Computed values

Eu2Re3B6 in C2/c / PBE+U / largest spin moment on one atom 6.610 μB
double perovskite Ba2NiMoO6 / r2SCAN meta-GGA / largest spin moment on one atom 1.686 μB / median energy of the optical transitions 5.819 eV [measured: ordered moment 2.04 μB (for Ni, by neutron diffraction, on a powder)]